{"formula": "C10H6Ga2F4N4", "sg": "C2/m", "xc": "mBJ", "theoretical band gap [eV]": 4.5}
{"formula": "Sr₂Pt₆Si", "sg": "C2/m", "xc": "DFT-PBEsol", "mean atomic volume [Å³ per atom]": 18}
{"formula": "vacancy-ordered double perovskite rubidium hexachloroplatinate", "case": "+1% biaxial strain in the (001) plane, other dimensions held", "xc": "DFT-r2SCAN", "remark": "doubtful", "direction-averaged hole mass m_h (harmonic mean) [m₀]": 2.823}
{"formula": "Hf₃Pd₅", "sg": "P4/mmm", "xc": "BEEF-vdW", "remark": "without LO-TO splitting", "highest phonon wavenumber at q = 0 (without LO–TO splitting) [cm⁻¹]": 176}
{"formula": "Mg4Au3In", "sg": "R-3m", "xc": "PET-OMAD-S (machine-learned potential)", "ΔE_f [eV per atom]": -0.5}
{"formula": "Zn₂Cd₆S₇Se", "sg": "P3m1", "xc": "DFT-PBEsol", "strong-absorption onset (α = 10 μm⁻¹) [eV]": 2.834, "optical reflectance for 589 nm light [%]": 21.75, "optical constant n at 589 nm": 2.721, "k at 589 nm": 0.248, "optical constant n at 193 nm": 2.404, "k at 193 nm": 1.826}
{"formula": "Fe₃PtNi₄", "sg": "C2/m", "xc": "DFT-r2SCAN", "total magnetic moment per atom [Bohr magnetons per atom]": 1.5}
{"formula": "Mo₂CoAg", "sg": "Pmm2", "xc": "DFT-PBEsol", "mean density of states in a window of roughly ±0.2 eV centred on E_F [states/eV per atom]": 0.893, "mean Fermi velocity ⟨v_F⟩ [10⁵ m/s]": 3.078}
{"formula": "wolframite-type NiMoO4", "sg": "P2/c", "case": "spins parallel", "xc": "N12-SX", "maximum site-projected spin moment [μB]": 1.661, "experimental value": "NiMoO4 (C2/m): ordered moment 1.62 μB (for Ni, 1.5 K, neutron powder diffraction)"}
{"formula": "Ba₃AsClBr₂", "sg": "P4/mmm", "xc": "DFT-PBEsol", "ΔE_f [eV per atom]": -2.0}
{"formula": "TiZnIn2", "sg": "P4/mmm", "xc": "DFT-PBEsol", "C13 [GPa]": 60.10, "C33 [GPa]": 167.4, "C44 [GPa]": 55.45, "Hill-averaged Poisson ratio": 0.257, "polycrystalline longitudinal sound velocity [km/s]": 4.660, "v_t (polycrystal) [km/s]": 2.667}
{"formula": "ZrScGa₄", "sg": "P6/mmm", "xc": "BEEF-vdW", "ΔE_f [eV per atom]": -0.5}
{"formula": "YCoNi₃Sn₆", "sg": "Cm", "case": "-3% biaxial strain in the (001) plane", "xc": "DFT-HSE06", "mean density of states in a window of roughly ±0.4 eV centred on E_F [states/eV per atom]": 0.365}
{"formula": "CeSF", "sg": "P4/nmm", "xc": "OFR2", "remark": "doubtful: the average over energy may be far from the value at the Fermi level itself, and can even change the other way", "mean density of states in a window of roughly ±0.2 eV centred on E_F [states/eV per atom]": 1.586}
{"formula": "niobium dioxide (NbO₂)", "sg": "C2/m", "xc": "DFT-HSE06", "remark": "doubtful", "theoretical band gap [eV]": 0.5, "experimental value": "NbO2 (I41/a): band gap 0.88 eV"}
{"formula": "BeHg₃STe₃", "sg": "Pmm2", "xc": "DFT-r2SCAN", "mean atomic volume [Å³ per atom]": 29}
{"formula": "Ba₂ZnN₂", "sg": "I4/mmm", "xc": "DFT-PBEsol", "mean atomic volume [Å³ per atom]": 22, "experimental value": "volume 22.51 Å³/atom (diffraction)"}
{"formula": "CeAg3Sb2", "sg": "P-3m1", "xc": "PBEsol+SOC", "total magnetic moment per atom [Bohr magnetons per atom]": 0.1}
{"formula": "Hf₂TiSe₄Te₂", "sg": "C2/m", "xc": "HSE06+D3(BJ)", "theoretical band gap [eV]": 0.0}
{"formula": "Sr₂CaGa₂As₄", "sg": "C2/m", "xc": "PET-MAD-S 1.6 (machine-learned potential)", "remark": "without LO-TO splitting", "highest phonon wavenumber at q = 0 (without LO–TO splitting) [cm⁻¹]": 258}
{"formula": "Heusler MnCo₂Sn", "case": "+3% uniaxial strain along [110], other dimensions held", "xc": "PET-OMat-S (machine-learned potential)", "strain-induced change in total energy [meV/atom]": 10.19, "tension-positive uniaxial stress [GPa]": 7.837}
{"formula": "Ge₂Sb₄SeTe₇", "sg": "Pm", "case": "+1.12% shear strain between [010] and [001]", "xc": "DFT (LDA)", "strain-induced change in total energy [meV/atom]": 0.377, "τ [GPa]": 0.354}
{"formula": "FeIrN₄", "sg": "P2₁2₁2", "xc": "DFT-PBEsol", "theoretical band gap [eV]": 0.0}
{"formula": "CeZnPb", "sg": "P6₃/mmc", "xc": "SevenNet-l3i5 (machine-learned potential)", "remark": "without LO-TO splitting", "highest phonon wavenumber at q = 0 (without LO–TO splitting) [cm⁻¹]": 149}